Simulation summary

MoAs₂ in C2/m, monoclinic, strained +5.4% in shear between [001] and [010] by r2SCAN -> electronic DOS in a window of about ±0.2 eV centered on the Fermi energy 0.312 states/eV per atom, strain energy 11.52 meV/atom, shear stress τ 3.980 GPa
NiAs-type CrTe in P6₃/mmc, hexagonal, +1% axial strain in the [11-20] direction by optB88-vdW -> electronic DOS in a window of about ±0.2 eV centered on the Fermi energy 0.515 states/eV per atom, mean Fermi velocity ⟨vF⟩ 3.685 10⁵ m/s, spin polarisation near the Fermi level 51.26 %, highest spin moment of any atom 3.670 μB; vs measured: unstrained CrTe (NiAs type, P63/mmc): ordered moment 2.45 μB (for Cr)
PtAuNi₂Si₂ in P3m1, trigonal, ε_biax = -1.5% in the (0001) plane, all other strains zero by LDA -> electronic DOS in a window of about ±0.2 eV centered on the Fermi energy 0.365 states/eV per atom, strain energy 8.892 meV/atom, mean in-plane normal stress in the tension-positive convention -7.229 GPa
Zr2Sn3Al3 in P-4m2 by PW91 -> electronic DOS in a window of about ±0.2 eV centered on the Fermi energy 0.527 states/eV per atom
MgFeO₂ in P4/mmm, tetragonal by PBEsol -> electronic DOS in a window of about ±0.2 eV centered on the Fermi energy 0.441 states/eV per atom, mean Fermi velocity ⟨vF⟩ 3.946 10⁵ m/s, spin polarisation near the Fermi level -58.76 %, highest spin moment of any atom 2.527 μB
GaAlNSb in Pmm2, orthorhombic by PBE -> electronic DOS in a window of about ±0.2 eV centered on the Fermi energy 0.319 states/eV per atom, mean Fermi velocity ⟨vF⟩ 7.133 10⁵ m/s
Si5CGe4 in R3m, +3% biaxial strain in the (0001) plane, other dimensions held by PBE -> electronic DOS in a window of about ±0.2 eV centered on the Fermi energy 0.069 states/eV per atom, strain energy 20.69 meV/atom, mean in-plane normal stress in the tension-positive convention 5.264 GPa
FeB-type TiSi in Pnma, orthorhombic, under biaxial strain of +1% in the (001) plane by PBEsol -> electronic DOS in a window of about ±0.2 eV centered on the Fermi energy 0.298 states/eV per atom, strain energy 2.948 meV/atom, mean in-plane normal stress in the tension-positive convention 3.230 GPa
ordered Si₀.₅Ge₀.₅ in P6₃/mmc, hexagonal by GFN1-xTB (tight binding) -> electronic DOS in a window of about ±0.2 eV centered on the Fermi energy 0.468 states/eV per atom, mean Fermi velocity ⟨vF⟩ 6.437 10⁵ m/s, relative energy E_rel (reference: P21 structure) 381.7 meV/atom
Cu₂CoMnO₄ in I-4m2, tetragonal, under biaxial strain of -1% in the (001) plane by PBEsol -> electronic DOS in a window of about ±0.2 eV centered on the Fermi energy 0.409 states/eV per atom, spin polarisation near the Fermi level 43.13 %, highest spin moment of any atom 3.567 μB, strain energy 1.814 meV/atom, mean in-plane normal stress in the tension-positive convention -3.019 GPa
Pb₂Ti₂P₃Cl₃ in P-6m2, hexagonal, pressurized to 1 GPa by vdW-DF-C09 -> electronic DOS in a window of about ±0.2 eV centered on the Fermi energy 0.390 states/eV per atom
WVS₂Se₂ in P-6m2, hexagonal, uniaxial strain ∥ [1-100]: +2%, transverse dimensions constant by LDA -> electronic DOS in a window of about ±0.2 eV centered on the Fermi energy 0.572 states/eV per atom, highest spin moment of any atom 0.001 μB
SrFeO2 in P4/mmm, +2.4% biaxial strain in the (001) plane by PBEsol -> electronic DOS in a window of about ±0.2 eV centered on the Fermi energy 0.464 states/eV per atom, mean Fermi velocity ⟨vF⟩ 3.274 10⁵ m/s, spin polarisation near the Fermi level -68.98 %, highest spin moment of any atom 2.751 μB, strain energy 12.59 meV/atom, mean in-plane normal stress in the tension-positive convention 6.471 GPa; vs measured: unstrained SrFeO2 (P4/mmm): ordered moment 3.6 μB (for Fe, 10 K, neutron powder diffraction)
RhNi in R-3m, rhombohedral by r2SCAN -> electronic DOS in a window of about ±0.2 eV centered on the Fermi energy 1.010 states/eV per atom, mean Fermi velocity ⟨vF⟩ 4.324 10⁵ m/s, spin polarisation near the Fermi level -39.20 %, highest spin moment of any atom 0.952 μB
TiTaMo₄ in P2/m, monoclinic by PBE -> electronic DOS in a window of about ±0.2 eV centered on the Fermi energy 0.805 states/eV per atom
Al2Ni in P-3m1 by PBEsol -> electronic DOS in a window of about ±0.2 eV centered on the Fermi energy 0.405 states/eV per atom
tetragonal YC2 in I4/mmm, +1% biaxial strain in the (100) plane by LDA -> electronic DOS in a window of about ±0.2 eV centered on the Fermi energy 0.266 states/eV per atom, mean Fermi velocity ⟨vF⟩ 9.248 10⁵ m/s
ordered Hf₀.₆Zr₀.₄N in C2/m, monoclinic by AM05 -> electronic DOS in a window of about ±0.2 eV centered on the Fermi energy 0.316 states/eV per atom
Co₂AsI, free-standing 2D crystal by rSCAN -> electronic DOS in a window of about ±0.2 eV centered on the Fermi energy 0.923 states/eV per atom
Ni2Al in P-3m1, +4.5% uniaxial strain along [11-20] by PBEsol -> electronic DOS in a window of about ±0.2 eV centered on the Fermi energy 0.509 states/eV per atom, strain energy 4.888 meV/atom, uniaxial stress σ (positive in tension) 5.167 GPa
ordered Sn₀.₅Ge₀.₅ in P3m1, trigonal by PBEsol -> electronic DOS in a window of about ±0.2 eV centered on the Fermi energy 0.127 states/eV per atom
BaSrRuO₄ in I4mm, tetragonal by PBE -> electronic DOS in a window of about ±0.2 eV centered on the Fermi energy 0.575 states/eV per atom
Mn2FeCo in P4mm, +0.75% biaxial strain in the (110) plane by PBE -> electronic DOS in a window of about ±0.2 eV centered on the Fermi energy 0.929 states/eV per atom, mean Fermi velocity ⟨vF⟩ 1.926 10⁵ m/s, spin polarisation near the Fermi level 55.28 %, highest spin moment of any atom 2.637 μB, strain energy 1.262 meV/atom, mean in-plane normal stress in the tension-positive convention 2.631 GPa
Mg₂TiCrO₆ in P4/mmm, tetragonal by PBE -> electronic DOS in a window of about ±0.2 eV centered on the Fermi energy 0.313 states/eV per atom, spin polarisation near the Fermi level 99.48 %, highest spin moment of any atom 1.816 μB
TiNiSi2 in P4/mmm, +1.5% biaxial strain in the (010) plane by rSCAN -> electronic DOS in a window of about ±0.2 eV centered on the Fermi energy 0.486 states/eV per atom, mean Fermi velocity ⟨vF⟩ 4.362 10⁵ m/s
Mg₂MoN₂F in P-6m2, hexagonal by PBEsol -> electronic DOS in a window of about ±0.2 eV centered on the Fermi energy 0.333 states/eV per atom
SnMoSe4 in P-6m2, +1.5% biaxial strain in the (0001) plane by rev-vdW-DF2 -> electronic DOS in a window of about ±0.2 eV centered on the Fermi energy 0.305 states/eV per atom
Si3C2Ge in I-4m2 by revTPSS -> electronic DOS in a window of about ±0.2 eV centered on the Fermi energy 0.197 states/eV per atom
TiMoN₂ in P6₃/mmc, hexagonal, ε_biax = +2% in the (0001) plane, all other strains zero by LDA -> electronic DOS in a window of about ±0.2 eV centered on the Fermi energy 0.450 states/eV per atom, strain energy 18.03 meV/atom, mean in-plane normal stress in the tension-positive convention 14.78 GPa
kappa-Co₃AlC by PBE (remark: doubtful) -> electronic DOS in a window of about ±0.2 eV centered on the Fermi energy 0.519 states/eV per atom
PtPdGeSi in P21/m, -1% biaxial strain in the (100) plane by PBE -> electronic DOS in a window of about ±0.2 eV centered on the Fermi energy 0.261 states/eV per atom
rock-salt GeC in Fm-3m, cubic, under biaxial strain of -1.5% in the (001) plane by PBEsol -> electronic DOS in a window of about ±0.2 eV centered on the Fermi energy 0.410 states/eV per atom, mean Fermi velocity ⟨vF⟩ 6.827 10⁵ m/s, strain energy 4.708 meV/atom, mean in-plane normal stress in the tension-positive convention -4.811 GPa